1. lutetium [P6₃/mmc]: revPBE+D3 cell volume per atom 28 A^3/atom; vs experimental value: volume 29.69 Å³/atom (diffraction)
2. Yb2CdS4 [Fd-3m]: B3LYP cell volume per atom 26 A^3/atom; vs experimental value: volume 24.24 Å³/atom (diffraction)
3. C40 niobium disilicide: r²SCAN+D4 formation energy per atom -0.6 eV atom⁻¹; vs experimental value: formation enthalpy -138.2 kJ/mol
4. Al₅Co₂ [P6₃/mmc]: revPBE+D3 lattice parameter a 7.536 Å, unit cell dimension c 7.466 Å; vs experimental value: a = 7.656, c = 7.593 Å (D8_11)